Ba4 O1 Sb2 (I4mm, #107) by DFT-r2SCAN → ε(0) 23
Ca1 H1 Nb1 O4 (Pc, #7) by DFT-r2SCAN → ε(0) 31
Lu2ZrO5 (I-4m2) by DFT-r2SCAN → ε(0) 54
Be4 Na2 O5 (Cm, #8) by DFT-r2SCAN → ε(0) 8
As6 Sn1 Tc3 (Cmce, #64) by r2SCAN+rVV10 → ε(0) 38
Cl1 O4 Ta1 (Pc, #7) by r2SCAN+rVV10 → ε(0) 27
La2 Mg1 O6 Sn1 (P2<sub>1</sub>/c, #14) by DFT-r2SCAN → ε(0) 22 [experiment: static permittivity = 19.7 (powder, Hakki-Coleman microwave resonator)]
Li3 O4 V1 (Pmn2<sub>1</sub>, #31) by DFT-r2SCAN → ε(0) 7 [experiment: static permittivity = 6.65 (powder, microwave dielectric measurement)]
LiMgPO4 (Pna21) by r2SCAN+rVV10 → ε(0) 5 [experiment: LiMgPO4 (Pnma): static permittivity = 6.4 (ceramic, sintered at 950 C for 2 h)]
Al1 Cu1 Li2 P2 (I-42d, #122) by DFT-r2SCAN → ε(0) 13
K2 O4 Sc1 Y1 (P2/c, #13) by DFT-r2SCAN → ε(0) 15
Hg1 I2 O6 (P2<sub>1</sub>/c, #14) by r2SCAN+D4 → ε(0) 16
Al1 Br4 Na1 (I4<sub>1</sub>/a, #88) by r2SCAN+rVV10 → ε(0) 8
Al1 Br1 Cl3 Na1 (Cm, #8) by r2SCAN+rVV10 → ε(0) 7
K2 O6 Sc1 Tc1 (Fm-3m, #225) by DFT-r2SCAN → ε(0) 73
C2 Hf1 N4 (C2/c, #15) by r2SCAN+rVV10 → ε(0) 12
Cs2 F6 Ga1 Li1 (P-3m1, #164) by DFT-r2SCAN → ε(0) 8
Ca2 Mg1 O6 W1 (R3, #146) by DFT-r2SCAN → ε(0) 33 [experiment: Ca2 Mg1 O6 W1 (P21/c): static permittivity = 18.37 (polycrystal, microwave dielectric measurement)]
B1 F5 Mg1 (C2/c, #15) by r2SCAN+rVV10 → ε(0) 4
C1 N1 Na1 S1 (R3m, #160) by DFT-HSE06 → ε(0) 7
Cs1 O2 Y1 (P6<sub>3</sub>/mmc, #194) by DFT-r2SCAN → ε(0) 16
Cs2GeO3 (Cmcm) by r2SCAN+rVV10 → ε(0) 8
Ba2 Na1 Te4 Tl1 (I-42m, #121) by r2SCAN+rVV10 → ε(0) 16
Ag2 Sb1 Te4 Tl3 (C2/m, #12) by r2SCAN+rVV10 → ε(0) 63